HSE06 run on In2O3 (Pbcn) finished: ΔH_f = -1.58 eV atom⁻¹; vs lab value: In2O3 (Ia-3): formation enthalpy -930.9 kJ/mol (298 K)
HSE06+D3 run on YTe₇S₁₆ (R3̄m) finished: ΔH_f = -0.09 eV atom⁻¹
LDA run on NiPt₃Si₄ (P2₁/m) finished: ΔH_f = -0.70 eV atom⁻¹
r²SCAN+rVV10 run on Ag3BiSe4 (Cm) finished: ΔH_f = -0.12 eV atom⁻¹
r2SCAN run on Mn2Co4GaGe (R-3m) finished: ΔH_f = -0.26 eV atom⁻¹
r2SCAN run on LuMg₄Al₃Cr₄S₁₆ (P2/m) finished: ΔH_f = -1.40 eV atom⁻¹
r2SCAN run on Lu₁₆Bi₁₅AuO₄₈ (P1), non-spin-polarized finished: ΔH_f = -2.48 eV atom⁻¹
r2SCAN run on La3Rh4Si4 (Immm) finished: ΔH_f = -1.08 eV atom⁻¹
r2SCAN run on MgSc2S4 (Fd-3m) finished: ΔH_f = -2.07 eV atom⁻¹
r2SCAN run on Sr7CaRu8F48 (P-1) finished: ΔH_f = -2.86 eV atom⁻¹
r2SCAN run on Zr₅Ge₂ (C2/c) finished: ΔH_f = -0.58 eV atom⁻¹
r2SCAN run on Mo5Ge3 (I4/mcm) finished: ΔH_f = -0.10 eV atom⁻¹
r²SCAN+rVV10 run on Tl₃NbSe₄ (I4̄3m) finished: ΔH_f = -0.68 eV atom⁻¹
r²SCAN+rVV10 run on Ag₂GaAlTe₄ (I4̄) finished: ΔH_f = -0.35 eV atom⁻¹
r²SCANh run on Ca₂₄Ti₃SnO₃₂ (Pm3̄m) finished: ΔH_f = -3.21 eV atom⁻¹
LDA run on BaYMg₁₇ (R3m) finished: ΔH_f = -0.04 eV atom⁻¹
r²SCAN+rVV10 run on Mg₂ZnS₃ (Cc) finished: ΔH_f = -1.41 eV atom⁻¹
r2SCAN run on BaAu₁₂ (I4/mmm) finished: ΔH_f = -0.22 eV atom⁻¹
r2SCAN run on Rb₂SiAs₂ (Ibam) finished: ΔH_f = -0.58 eV atom⁻¹
r²SCAN+rVV10 run on HfTa₂C (Cmmm) finished: ΔH_f = -0.50 eV atom⁻¹
r2SCAN run on Ti₂TaMo₂ (R3̄m) finished: ΔH_f = -0.14 eV atom⁻¹
r2SCAN run on Pd₄GaGe₃ (Cm) finished: ΔH_f = -0.37 eV atom⁻¹
r²SCAN+rVV10 run on LiAuS (Fddd) finished: ΔH_f = -0.79 eV atom⁻¹
r2SCAN run on Sr₂NiO₃F (I4mm) finished: ΔH_f = -2.62 eV atom⁻¹
r2SCAN run on K₂CuNbSe₄ (Fddd) finished: ΔH_f = -1.11 eV atom⁻¹
PBEsol run on Ni2TiIn (Fm-3m) finished: ΔH_f = -0.38 eV atom⁻¹; vs lab value: formation enthalpy -114 kJ/mol, or -0.295 eV per atom (by high-temperature direct reaction calorimetry)
r²SCAN+rVV10 run on Pb₁₅VS₄₈ (P1) finished: ΔH_f = -0.26 eV atom⁻¹
r2SCAN run on Ir₈SbAs₂₃ (Pm) finished: ΔH_f = -0.48 eV atom⁻¹
HSE06 run on Na₈Tl₇Ni₈ScF₄₈ (P312) finished: ΔH_f = -2.42 eV atom⁻¹
r2SCAN run on CsCl-type ScAl finished: ΔH_f = -0.47 eV atom⁻¹
r²SCAN+rVV10 run on tetragonal indium(II) telluride (I4/mcm) finished: ΔH_f = -0.37 eV atom⁻¹; vs lab value: formation enthalpy -17.2 kcal/mol (298 K)
r2SCAN run on Pb₃O₄ (trilead tetraoxide) (P4₂/mbc) finished: ΔH_f = -1.17 eV atom⁻¹; vs lab value: formation enthalpy -718 kJ/mol (298 K)